With PBEsol, we obtain for Tl₂SBr₆ in Fm3̄m, no. 225 a Hill shear modulus of 9.62 GPa, a modulus of elasticity (Hill average) of 25.07 GPa, a second-order elastic constant C11 of 29.83 GPa, a second-order elastic constant C12 of 16.92 GPa, a second-order elastic constant C44 of 12.57 GPa and a Γ-point frequency of the computational cell's topmost phonon branch of 303.2 cm⁻¹. Calculations on the niobium gold aluminum carbide Nb₄AuAlC₂ in P6̄m2, no. 187 with PET-MAD-S 1.6 (machine-learned potential) yield a Hill shear modulus of 83.64 GPa, a modulus of elasticity (Hill average) of 217.3 GPa, a second-order elastic constant C11 of 282.9 GPa, a second-order elastic constant C12 of 102.7 GPa, a second-order elastic constant C13 of 143.0 GPa and a second-order elastic constant C33 of 283.2 GPa. With rVV10, we obtain for the strontium manganese iodide Sr₂MnI₆ in P3̄1m, no. 162 a Hill shear modulus of 6.85 GPa, a modulus of elasticity (Hill average) of 17.92 GPa, a second-order elastic constant C11 of 31.84 GPa, a second-order elastic constant C12 of 10.52 GPa, a second-order elastic constant C13 of 9.18 GPa and a second-order elastic constant C33 of 21.76 GPa. Calculations on Mn₂Co₃In intermetallic in Cmmm, no. 65 with PET-OMat-S (machine-learned potential) yield a Hill shear modulus of 79.95 GPa, a modulus of elasticity (Hill average) of 204.6 GPa, a VRH Poisson's ratio of 0.279, an isotropic aggregate VP of 5.463 km/s, a transverse wave speed cT in a polycrystalline solid of 3.023 km/s and a Debye temperature (elastic) of 429.8 K. Calculations on Y₃NiIn₂Al₃ intermetallic in P6̄2m, no. 189 with MACE-MPA-0 (machine-learned potential) yield a Hill shear modulus of 42.92 GPa, a modulus of elasticity (Hill average) of 108.0 GPa, a second-order elastic constant C11 of 112.6 GPa, a second-order elastic constant C12 of 44.56 GPa, a second-order elastic constant C13 of 59.21 GPa and a second-order elastic constant C33 of 123.4 GPa. Calculations on Sn₇Se₅Te₂ in R3̄m, no. 166 with PET-MAD-S 1.6 (machine-learned potential) yield a Hill shear modulus of 23.68 GPa, a modulus of elasticity (Hill average) of 60.47 GPa, a second-order elastic constant C11 of 74.87 GPa, a second-order elastic constant C12 of 25.13 GPa, a second-order elastic constant C13 of 35.59 GPa and a second-order elastic constant C33 of 64.53 GPa. With PET-MAD-S 1.6+D3(BJ) (machine-learned potential), we obtain for PbMg₂GeP₂As₂ in C2, no. 5 a Hill shear modulus of 24.45 GPa, a modulus of elasticity (Hill average) of 64.15 GPa, a Γ-point frequency of the computational cell's topmost phonon branch of 361.6 cm⁻¹, an excess enthalpy over a mechanical mixture of I212121 MgGePAs and I212121 MgPbPAs of 6.706 meV atom⁻¹, a VRH Poisson's ratio of 0.312 and an isotropic aggregate VP of 4.483 km/s. With MACE-MPA-0 (machine-learned potential), we obtain for NbZn₂ intermetallic in P6/mmm, no. 191 a Hill shear modulus of 71.25 GPa, a modulus of elasticity (Hill average) of 181.8 GPa, a second-order elastic constant C11 of 236.1 GPa, a second-order elastic constant C12 of 60.35 GPa, a second-order elastic constant C13 of 110.3 GPa and a second-order elastic constant C33 of 182.1 GPa. With r²SCAN, we obtain for tetragonal SiS₂ in I4̄2d, no. 122 a Hill shear modulus of 22.15 GPa, a modulus of elasticity (Hill average) of 53.48 GPa, a second-order elastic constant C11 of 59.82 GPa, a second-order elastic constant C12 of -2.33 GPa and a second-order elastic constant C13 of 29.67 GPa. Calculations on the barium aluminum platinum silicide BaAl₂PtSi in I4mm, no. 107 with PET-OMAD-S (machine-learned potential) yield a Hill shear modulus of 39.61 GPa, a modulus of elasticity (Hill average) of 101.6 GPa, a second-order elastic constant C11 of 117.5 GPa, a second-order elastic constant C12 of 52.33 GPa, a second-order elastic constant C13 of 58.56 GPa and a second-order elastic constant C33 of 129.0 GPa. With PBEsol, we obtain for the barium calcium selenide BaCaSe₂ in R3̄m, no. 166 a Hill shear modulus of 26.53 GPa, a modulus of elasticity (Hill average) of 66.59 GPa, a second-order elastic constant C11 of 76.39 GPa, a second-order elastic constant C12 of 25.37 GPa and a second-order elastic constant C13 of 32.49 GPa. With PET-OMat-S+D3(BJ) (machine-learned potential), we obtain for the indium gallium aluminum antimonide InGaAl₂Sb₄ in P4̄2m, no. 111 a Hill shear modulus of 24.48 GPa, a modulus of elasticity (Hill average) of 62.84 GPa, a second-order elastic constant C11 of 69.84 GPa, a second-order elastic constant C12 of 37.74 GPa, a second-order elastic constant C13 of 37.83 GPa and a second-order elastic constant C33 of 69.41 GPa. With PET-OMat-S (machine-learned potential), we obtain for Sr₂SiO₄ in I4/mmm, no. 139 a Hill shear modulus of 80.24 GPa, a modulus of elasticity (Hill average) of 198.2 GPa, a second-order elastic constant C11 of 207.8 GPa, a second-order elastic constant C12 of 82.35 GPa, a second-order elastic constant C13 of 82.09 GPa and a second-order elastic constant C33 of 214.1 GPa. With PET-OMat-S (machine-learned potential), we obtain for the magnesium cobalt nickel carbide MgCoNi₂C in P4/mmm, no. 123 a Hill shear modulus of 78.91 GPa, a modulus of elasticity (Hill average) of 206.8 GPa, a second-order elastic constant C11 of 324.2 GPa, a second-order elastic constant C12 of 108.7 GPa, a second-order elastic constant C13 of 99.64 GPa and a second-order elastic constant C33 of 374.8 GPa. With PET-MAD-S 1.6 (machine-learned potential), we obtain for LuGe₂TaO₈ in I4̄, no. 82 a Hill shear modulus of 92.30 GPa, a modulus of elasticity (Hill average) of 242.0 GPa, a second-order elastic constant C11 of 409.4 GPa, a second-order elastic constant C12 of 168.6 GPa, a second-order elastic constant C13 of 128.7 GPa and a second-order elastic constant C33 of 290.0 GPa. With MACE-MPA-0 (machine-learned potential), we obtain for Au₄Rb₆BrCl in I4/mmm, no. 139 a Hill shear modulus of 6.84 GPa, a modulus of elasticity (Hill average) of 17.28 GPa, a second-order elastic constant C11 of 22.82 GPa, a second-order elastic constant C12 of 7.42 GPa, a second-order elastic constant C13 of 5.88 GPa and a second-order elastic constant C33 of 25.42 GPa. With SevenNet-0 (machine-learned potential), we obtain for Hg₅S₄Te in I4̄m2, no. 119 a Hill shear modulus of 6.94 GPa, a modulus of elasticity (Hill average) of 19.79 GPa, a second-order elastic constant C11 of 61.08 GPa, a second-order elastic constant C12 of 29.28 GPa, a second-order elastic constant C13 of 40.25 GPa and a second-order elastic constant C33 of 54.17 GPa. Calculations on TlTaF6 in R-3m with SevenNet-l3i5 (machine-learned potential) yield a Hill shear modulus of 4.85 GPa, a modulus of elasticity (Hill average) of 13.19 GPa, a second-order elastic constant C11 of 31.41 GPa, a second-order elastic constant C12 of 18.10 GPa, a second-order elastic constant C13 of 10.08 GPa and a second-order elastic constant C33 of 15.80 GPa. With MACE-MPA-0 (machine-learned potential), we obtain for NbNiCu₂ intermetallic in P4mm, no. 99 (remark: doubtful: it relaxed to a cell whose proportions differ from the given one's by over 8%) a Hill shear modulus of 49.47 GPa, a modulus of elasticity (Hill average) of 133.7 GPa, a second-order elastic constant C11 of 198.2 GPa, a second-order elastic constant C12 of 109.9 GPa, a second-order elastic constant C13 of 136.8 GPa and a second-order elastic constant C33 of 187.6 GPa. Calculations on Gd₂Si₂O₇ in C2/m, no. 12 with rigid-ion Morse (force field) yield a Hill shear modulus of 56.00 GPa, a modulus of elasticity (Hill average) of 144.5 GPa, a VRH Poisson's ratio of 0.290, an isotropic aggregate VP of 5.943 km/s, a transverse wave speed cT in a polycrystalline solid of 3.232 km/s and a Debye temperature (elastic) of 449.8 K. With PET-OMat-S (machine-learned potential), we obtain for MnCo5 in P-62m a Hill shear modulus of 98.86 GPa, a modulus of elasticity (Hill average) of 220.2 GPa, a second-order elastic constant C11 of 248.9 GPa, a second-order elastic constant C12 of 49.05 GPa, a second-order elastic constant C13 of 8.06 GPa and a second-order elastic constant C33 of 231.0 GPa. Calculations on NbVMo in P3m1 with SevenNet-l3i5 (machine-learned potential) yield a Hill shear modulus of 31.72 GPa, a modulus of elasticity (Hill average) of 90.55 GPa, a second-order elastic constant C11 of 261.0 GPa, a second-order elastic constant C12 of 202.2 GPa, a second-order elastic constant C13 of 171.8 GPa and a second-order elastic constant C33 of 259.9 GPa. Measurements on NbVMo (alloy, Im-3m) find a shear modulus of 61.1 GPa (Hill average of constants from in-situ neutron diffraction) and a Young's modulus of 167.9 GPa (Hill average of constants from in-situ neutron diffraction). Calculations on ScIn2AlN4 in Cmmm with PBEsol yield a Hill shear modulus of 117.0 GPa, a modulus of elasticity (Hill average) of 294.4 GPa, a VRH Poisson's ratio of 0.258, an isotropic aggregate VP of 7.380 km/s and a transverse wave speed cT in a polycrystalline solid of 4.214 km/s. Calculations on the yttrium scandium indium nitride YScIn₂N₄ in I4/mmm, no. 139 with PBEsol yield a Hill shear modulus of 113.3 GPa, a modulus of elasticity (Hill average) of 280.6 GPa, a second-order elastic constant C11 of 314.6 GPa, a second-order elastic constant C12 of 105.6 GPa, a second-order elastic constant C13 of 114.7 GPa and a second-order elastic constant C33 of 311.6 GPa.